Simulation summary

crystal  space group  system  method  result  experiment
PdNi3  No. 166  no spin  PBE  unit-cell parameter a 2.604 angstrom; c-axis length 49.53 angstrom; calculated density 9.677 g/cc; mean nearest-neighbour distance 2.514 angstrom  -
Ga2SbBi  No. 99  at 6 GPa  PBE+D3(BJ)  unit-cell parameter a 4.604 angstrom; c-axis length 4.192 angstrom; calculated density 8.785 g/cc; mean nearest-neighbour distance 2.854 angstrom; mean Ga-site bond distance (CN = 12) 3.170 angstrom  -
SnPbSeTe  Pmn21  at 3 GPa  rev-vdW-DF2  unit-cell parameter a 4.369 angstrom; lattice constant b 11.78 angstrom; c-axis length 4.444 angstrom; calculated density 7.730 g/cc; mean nearest-neighbour distance 2.899 angstrom; shortest center-to-vertex distance in the Sn coordination polyhedron 2.741 angstrom  -
TaTiRu3Co3  No. 99  -  r2SCAN  unit-cell parameter a 3.724 angstrom; c-axis length 7.451 angstrom; calculated density 11.39 g/cc; mean nearest-neighbour distance 2.574 angstrom  -
TiSi  No. 65  +0.8% biaxial strain in the (010) plane  PBEsol  unit-cell parameter a 3.660 angstrom; lattice constant b 4.063 angstrom; c-axis length 3.816 angstrom; calculated density 4.446 g/cc; mean nearest-neighbour distance 2.644 angstrom; shortest center-to-vertex distance in the Si coordination polyhedron 2.644 angstrom  unstrained TiSi (FeB type, Pnma): density 4.34 g/cm³
Ti3Ta3C4Si2  No. 156  +1.6% biaxial strain in the (0001) plane  PBE  unit-cell parameter a 3.178 angstrom; c-axis length 17.54 angstrom; calculated density 8.558 g/cc; mean nearest-neighbour distance 2.255 angstrom; shortest center-to-vertex distance in the Ta coordination polyhedron 2.180 angstrom; maximum distance from Ta to its first-shell neighbors 2.254 angstrom  -
orthorhombic Ca3Mn2O7  No. 36  +1.5% uniaxial strain along [001]  r2SCAN  unit-cell parameter a 19.31 angstrom; lattice constant b 5.225 angstrom; c-axis length 5.332 angstrom; calculated density 4.224 g/cc; mean nearest-neighbour distance 1.999 angstrom; shortest center-to-vertex distance in the Mn coordination polyhedron 1.890 angstrom  Ca3Mn2O7 (Ruddlesden-Popper n=2, polar orthorhombic A2_1am, Cmc21): a = 5.242, b = 5.24, c = 19.354 Å (ceramic, 207 K, A2_1am setting, powder XRD, on the paper's own axes)
ZnGeO3  No. 15  +3.6% uniaxial strain along [001]  PBE  unit-cell parameter a 10.69 angstrom; lattice constant b 9.808 angstrom; c-axis length 5.691 angstrom; calculated density 4.585 g/cc; mean nearest-neighbour distance 1.821 angstrom; shortest center-to-vertex distance in the O coordination polyhedron 1.779 angstrom  -